Simulation summary

tetragonal K2Li2PdH4 (potassium lithium palladium hydride) (I4/mmm) | DFT-r2SCAN | mean atomic volume: 14.6 A^3/atom
Rh2VIn (Fm-3m) | DFT-PBE | mean atomic volume: 15.5 A^3/atom
triclinic C7H5N3S2 (P1) | r2SCAN+D4 | mean atomic volume: 14.2 A^3/atom
cubic LiFe5O8 (lithium iron oxide) (F-43m) | r2SCAN+U | mean atomic volume: 10.6 A^3/atom [measured: LiFe5O8 (P4332): volume = 10.28 Å³/atom (diffraction)]
Li2SrCl4 (I-42m) | r2SCAN+rVV10 | mean atomic volume: 22.1 A^3/atom
tetragonal Be3P2 (beryllium phosphide) (I4_1/acd) | r2SCAN+rVV10 | mean atomic volume: 13.2 A^3/atom
trigonal TlNO2 (P3_1) | DFT-PBEsol | mean atomic volume: 18.7 A^3/atom
orthorhombic intermetallic TmAu3 (Pmma) | DFT-PBE | mean atomic volume: 19.7 A^3/atom [measured: TmAu3 (Pmmn): volume = 18.83 Å³/atom (diffraction)]
bowieite (Rh2S3) | r2SCAN+rVV10 | mean atomic volume: 15.6 A^3/atom [measured: volume = 15.54 Å³/atom (diffraction)]
monoclinic KTiVO5 (potassium titanium vanadium oxide) (P2_1/c) | r2SCAN+rVV10 | mean atomic volume: 13.3 A^3/atom
cubic NaHfFeH6 (sodium hafnium iron hydride) (F-43m) | DFT-PBE | mean atomic volume: 7.6 A^3/atom
cubic intermetallic Fe2ZrAl (Fm-3m) | DFT-PBE | mean atomic volume: 13.8 A^3/atom
Cs3Mo2Cl9 (R3m) | r2SCAN+U | mean atomic volume: 30.8 A^3/atom [measured: Cs3Mo2Cl9 (P63/mmc): volume = 29.37 Å³/atom (diffraction)]
hexagonal intermetallic HoAl3 (P6_3/mmc) | DFT-PBE | mean atomic volume: 19.5 A^3/atom [measured: HoAl3 (R-3m): volume = 18.98 Å³/atom (diffraction)]
orthorhombic Rb2ScBr3Cl2 (Fmm2) | DFT-PBE | mean atomic volume: 41.2 A^3/atom
cubic Cs2PbSnI6 (cesium lead tin iodide) (Fm-3m) | r2SCAN+rVV10 | mean atomic volume: 48.0 A^3/atom
hexagonal Ba3(BO3)As (P6_3/mmc) | r2SCAN+rVV10 | mean atomic volume: 22.7 A^3/atom [measured: volume = 22.50 Å³/atom (diffraction)]
monoclinic Mg5Fe6O11 (magnesium iron oxide) (C2) | r2SCAN+U | mean atomic volume: 9.9 A^3/atom
orthorhombic Cs2CuVS4 (cesium copper vanadium sulfide) (Fddd) | r2SCAN+rVV10 | mean atomic volume: 28.6 A^3/atom
orthorhombic intermetallic Co2Pd6Pt (Cmmm) | DFT-r2SCAN | mean atomic volume: 14.2 A^3/atom
K2NaRuO4 (P2/c) | DFT-r2SCAN | mean atomic volume: 13.8 A^3/atom
orthorhombic KNaPdO2 (potassium sodium palladium oxide) (Imm2) | r2SCAN+rVV10 | mean atomic volume: 14.5 A^3/atom
hexagonal Y2ScH3Te3 (P-6m2) | r2SCAN+rVV10 | mean atomic volume: 18.4 A^3/atom
filled skutterudite BaFe4P12 | DFT-PBE | mean atomic volume: 14.4 A^3/atom